InAlGa6Sb8 (space group Pm), close pair / TPSSh / calculated largest energy gap near the Fermi level: 0.652 eV / calculated energy separation between the highest filled and lowest empty states: 0.652 eV
FeBe₄Si (space group F-43m) / r2SCAN meta-GGA / calculated largest energy gap near the Fermi level: 0.867 eV / calculated energy separation between the highest filled and lowest empty states: 0.867 eV
γ-TaNO, iridium replacing tantalum (next to 3 N and 3 O), site fraction 1/12 / HSE06 hybrid DFT / calculated largest energy gap near the Fermi level: 1.674 eV / calculated energy separation between the highest filled and lowest empty states: 1.674 eV / cell spin magnetic moment: 2 Bohr magnetons / maximum spin magnetic moment on a single atom: 0.767 Bohr magnetons [measured: undoped TaNO (C2/m): band gap 2.03 eV (powder, optical)]
K₂MgH₄Cr₂O₁₀ (space group P-1), tungsten replacing chromium, site fraction 1/6 / TASK / calculated largest energy gap near the Fermi level: 3.555 eV / calculated energy separation between the highest filled and lowest empty states: 3.555 eV